Simulation summary

In the lab, PbS (Fm-3m) at ambient pressure shows a volume of 26.15 Å³/atom (diffraction). Within PET-OMAD-S (machine-learned potential), galena (PbS) (Fm-3m, No. 225) (pressurized to 2 GPa) is found to have a volume of 24.8 Å³/atom.